Computed values

2H-MoS2 in P63/mmc, hexagonal, point defect Zn_Mo, 1 out of 18 | B3LYP (remark: doubtful: the moment doesn't fit the electron count, so bands are partly filled on this k-mesh) | theoretical widest DOS gap near the Fermi level EF: 0.406 eV | theoretical energy separation between the highest filled and lowest empty states: 0.000 eV | total magnetic moment per cell: 1 μB | largest on-site spin moment: 0.130 μB
CdZn5Se6 in Cm, monoclinic, point defect Te_Se (site 1 of 6), 1 out of 18 | HSE06 | theoretical widest DOS gap near the Fermi level EF: 2.151 eV | theoretical energy separation between the highest filled and lowest empty states: 2.151 eV; vs expt.: undoped CdZn5Se6 (alloy, F-43m): band gap = 2.43 eV (295 K, free-exciton photoluminescence)
KMnF3 in Pnma, Ni substituting for Mn, 1 in 8 | r²SCAN (remark: not the ground state) | theoretical widest DOS gap near the Fermi level EF: 1.206 eV | theoretical energy separation between the highest filled and lowest empty states: 1.206 eV
BaPb2C2O6F2 in R-3m, rhombohedral, point defect Cu_Pb, 1 out of 8 | DD-r2SCANH (remark: doubtful) | theoretical widest DOS gap near the Fermi level EF: 4.916 eV
La2ZnPtO6 in C2/m, monoclinic, point defect Ga_Zn, 1 out of 4 | GGA-PBEsol (remark: doubtful: the moment doesn't fit the electron count, so bands are partly filled on this k-mesh) | theoretical widest DOS gap near the Fermi level EF: 1.198 eV | theoretical energy separation between the highest filled and lowest empty states: 0.000 eV
La3AlO6 in Cmc21, orthorhombic, point defect Se_O (site 3 of 4), 1 out of 24 | DD-RSH-CAM | theoretical widest DOS gap near the Fermi level EF: 6.148 eV | theoretical energy separation between the highest filled and lowest empty states: 6.148 eV
ZnAl2O4 spinel, point defect Ir_Al, 1 out of 8 | TASK | theoretical widest DOS gap near the Fermi level EF: 3.421 eV | theoretical energy separation between the highest filled and lowest empty states: 3.421 eV
Ba4SrAu2O8 in I4/mmm, tetragonal, point defect V_Ba^{0}, 60 atoms per supercell | HSE06 | theoretical widest DOS gap near the Fermi level EF: 2.926 eV
Mg2InSbN4 in Pmn21, orthorhombic, point defect Ag_Mg, 1 out of 16 | HISS (remark: doubtful) | theoretical widest DOS gap near the Fermi level EF: 1.545 eV
Ba2ZrPdO6 in Fm-3m, neutral Zr vacancy, 40-atom cell | PBE0 (remark: doubtful) | theoretical widest DOS gap near the Fermi level EF: 1.069 eV
Ga2AlNP2 in Cm, monoclinic | HSE06 | theoretical widest DOS gap near the Fermi level EF: 0.738 eV | theoretical energy separation between the highest filled and lowest empty states: 0.738 eV
Ag2CO3 in P-6, hexagonal | HSE06 | theoretical widest DOS gap near the Fermi level EF: 1.880 eV | theoretical energy separation between the highest filled and lowest empty states: 1.880 eV; vs expt.: Ag2CO3 (monoclinic, P21/m): band gap = 2.5 eV
HfSe3 in P21/m, monoclinic, point defect Ni_Se (site 1 of 3), 1 out of 24 | HSE06 | theoretical widest DOS gap near the Fermi level EF: 0.702 eV | theoretical energy separation between the highest filled and lowest empty states: 0.702 eV; vs expt.: undoped HfSe3 (ZrSe3 type, P21/m): optical gap = 1.02 eV (diffuse reflectance spectroscopy)
pyrite-type GeN2, point defect P_N, 1 out of 16 | evGW0@r2SCAN | theoretical widest DOS gap near the Fermi level EF: 2.876 eV | theoretical energy separation between the highest filled and lowest empty states: 2.876 eV
FeC6N6H8O2 in C2/m, F substituting for O, 1 in 4 | rVV10 | theoretical widest DOS gap near the Fermi level EF: 0.484 eV | theoretical energy separation between the highest filled and lowest empty states: 0.000 eV
La2ZnCrO6 in R-3, rhombohedral, point defect Sb_Zn, 1 out of 4 | HSE06 | theoretical widest DOS gap near the Fermi level EF: 2.215 eV | theoretical energy separation between the highest filled and lowest empty states: 0.000 eV | total magnetic moment per cell: 11 μB | largest on-site spin moment: 2.698 μB
tetragonal InTe in I4/mcm, tetragonal | HSE06 (remark: doubtful) | theoretical widest DOS gap near the Fermi level EF: 0.293 eV | theoretical energy separation between the highest filled and lowest empty states: 0.293 eV; vs expt.: band gap = 0.22 eV (polycrystal, optical absorption)
clausthalite (PbSe), point defect Li_Pb, 1 out of 16 | HSE06 | theoretical widest DOS gap near the Fermi level EF: 0.637 eV | theoretical energy separation between the highest filled and lowest empty states: 0.000 eV; vs expt.: undoped PbSe (halite, Fm-3m): band gap = 0.27 eV
MgZn3S3Te in P3m1, neutral Te-on-S antisite (site 3 of 6), 48-atom cell | SCAN | theoretical widest DOS gap near the Fermi level EF: 0.905 eV | theoretical energy separation between the highest filled and lowest empty states: 0.905 eV
BaAl2O4 in P6322, hexagonal | LDA | theoretical widest DOS gap near the Fermi level EF: 3.965 eV | theoretical energy separation between the highest filled and lowest empty states: 3.965 eV; vs expt.: BaAl2O4 (P63): band gap = 5.8 eV (approximate)
ScOI, point defect S_O (site 2 of 2) in a sheet, 1 out of 8 | GGA-PBEsol | theoretical widest DOS gap near the Fermi level EF: 1.945 eV | theoretical energy separation between the highest filled and lowest empty states: 1.945 eV
Y6ScAlN8 in P2/m | TM | theoretical widest DOS gap near the Fermi level EF: 0.241 eV | theoretical energy separation between the highest filled and lowest empty states: 0.241 eV
GaAl4B3N8 in Cm, monoclinic, point defect V_N^{0} (site 5 of 8), 48 atoms per supercell | HISS | theoretical widest DOS gap near the Fermi level EF: 2.519 eV | theoretical energy separation between the highest filled and lowest empty states: 1.801 eV | total magnetic moment per cell: 1 μB | largest on-site spin moment: 0.062 μB
Fr2Pd3Te4 in Fmmm, orthorhombic, point defect Ba_Fr, 1 out of 8 | HSE06 | theoretical widest DOS gap near the Fermi level EF: 1.046 eV | theoretical energy separation between the highest filled and lowest empty states: 0.000 eV
MgZn7S7Te in P1 | BLYP | theoretical widest DOS gap near the Fermi level EF: 1.102 eV | theoretical energy separation between the highest filled and lowest empty states: 1.102 eV
PbCd3SSe3 in Pmm2 | r²SCAN | theoretical widest DOS gap near the Fermi level EF: 1.179 eV | theoretical energy separation between the highest filled and lowest empty states: 1.179 eV
AgBiSF2 in Cmcm, orthorhombic, point defect Te_S, 1 out of 6 | B1WC | theoretical widest DOS gap near the Fermi level EF: 3.018 eV | theoretical energy separation between the highest filled and lowest empty states: 3.018 eV
NiAs-type MgTe in P63/mmc, hexagonal, point defect Ru_Mg, 1 out of 24 | HSE06 | theoretical widest DOS gap near the Fermi level EF: 1.480 eV | theoretical energy separation between the highest filled and lowest empty states: 1.480 eV; vs expt.: undoped MgTe (F-43m): band gap = 3.6 eV
Na3ScF6 in P21/c, Se substituting for F (site 1 of 3), 1 in 24 | HSE06 | theoretical widest DOS gap near the Fermi level EF: 3.501 eV | theoretical energy separation between the highest filled and lowest empty states: 2.018 eV | total magnetic moment per cell: 1 μB | largest on-site spin moment: 0.641 μB
Ga8N7P in Cm, neutral Ga vacancy (site 4 of 6), 32-atom cell | HSE06 | theoretical widest DOS gap near the Fermi level EF: 0.770 eV | theoretical energy separation between the highest filled and lowest empty states: 0.000 eV
CaInAlF6 in P312, trigonal | mBEEF | theoretical widest DOS gap near the Fermi level EF: 4.424 eV | theoretical energy separation between the highest filled and lowest empty states: 4.424 eV
MgCu2SiS3Se in Cm, monoclinic, point defect Te_S (site 2 of 2), 1 out of 12 | HSE06 | theoretical widest DOS gap near the Fermi level EF: 2.434 eV | theoretical energy separation between the highest filled and lowest empty states: 2.434 eV